{"formula": "TiOs2Ga2", "sg": "I4/mmm", "xc": "r2SCAN meta-GGA", "magnetization M [μ_B/atom]": 0.00}
{"formula": "YTiSi", "sg": "#129", "xc": "DFT (PBE)", "E_f [eV per atom]": -0.68}
{"formula": "BaAuSb(0001) surface", "sg": "#194", "xc": "r2SCAN+rVV10", "work function φ [eV]": 1.40}
{"formula": "TiPt3", "sg": "#139", "xc": "r2SCAN meta-GGA", "volume [Å3/atom]": 15.1, "experiment": "TiPt3 (P-3m1): volume 14.61 Å³/atom (diffraction)"}
{"formula": "Ag3PS4", "sg": "Pmn21", "xc": "r2SCAN meta-GGA", "volume [Å3/atom]": 21.5, "experiment": "volume 21.32 Å³/atom (diffraction)"}
{"formula": "PbHfS3", "sg": "Pnma", "xc": "r2SCAN+rVV10", "magnetization M [μ_B/atom]": 0.00}
{"formula": "SnSe:Na (N_Na = 10^18.25 cm⁻³, T_growth = 310 °C, anion share = 1)", "xc": "r2SCAN", "base-10 logarithm of the hole concentration per cm³": 19.41, "acceptor depth [eV]": 0.00104, "supersaturation of the dopant [eV]": -0.288}
{"formula": "Rh3In4Ge3(0001) surface", "sg": "#166", "xc": "RPBE", "ΔE_C (RPBE) [eV]": 3.25, "CH3 adsorption energy (RPBE) [eV]": 0.83, "RPBE adsorption energy of C relative to that of CH3 [eV]": 2.41}
{"formula": "Cs3CaH5", "sg": "P4/mmm", "xc": "r2SCAN meta-GGA", "magnetization M [μ_B/atom]": 0.00}
{"formula": "1T-zirconium ditelluride", "xc": "r2SCAN meta-GGA", "density [g/cm³]": 5.89, "energy relative to competing phases [meV/atom]": -86, "energy of cohesion [eV per atom]": 4.48, "DOS(EF) [per eV per atom]": 0.14, "experiment": "density 6.38 g/cm³, cohesive energy 4.58 eV per atom (heats of formation)"}
{"formula": "rock-salt hafnium nitride", "sg": "#225", "case": "without spin polarization", "xc": "r2SCAN meta-GGA", "theoretical band gap [eV]": 0.00, "experiment": "HfN (Fm-3m): band gap 0 eV (a metal, no gap)"}
{"formula": "aluminum oxyfluoride (AlOF)", "sg": "#14", "xc": "r2SCAN meta-GGA", "E_f [eV per atom]": -3.50}
{"formula": "Br|Si3Ge1|CN with 6×10¹² electrons per cm²", "xc": "LDA (rigid bands)", "Stark shift of the band gap [meV]": -123}
{"formula": "K3AlS3", "sg": "#12", "xc": "HSE06 hybrid DFT", "theoretical band gap [eV]": 3.96}
{"formula": "OsRh3", "sg": "P4/mmm", "xc": "DFT (PBE)", "volume [Å3/atom]": 14.1}
{"formula": "Ba2CeAs2H2", "sg": "#166", "xc": "r2SCAN+rVV10", "volume [Å3/atom]": 26.3}